Simulation summary

compound; space group; system; functional; result; experimental value
(100)-oriented La2OS2 surface; P21/c, no. 14; -; DFT-r2SCAN; surface energy 0.8 J m-2; -
Hf3Sn; I4/mmm, no. 139; -; Eliashberg theory (on r²SCAN's linear response, with PBEsol's spin-orbit correction); "r2SCAN λ⟨ω²⟩ with spin-orbit correction where applied 67 meV²; α²F-weighted log-average phonon energy from r2SCAN, including any correction for SOC 12.1 meV"; -
Tl2B12H12; Fm-3; (311) surface; r²SCAN+rVV10; surface energy 0.2 J m-2; -
orthorhombic SrPbO3; Pnma, no. 62; -; DFT-r2SCAN; formation energy per atom -1.9 eV per atom; formation enthalpy -949.4 kJ/mol (powder, 298.15 K, isoperibol solution calorimetry in 6M HCl)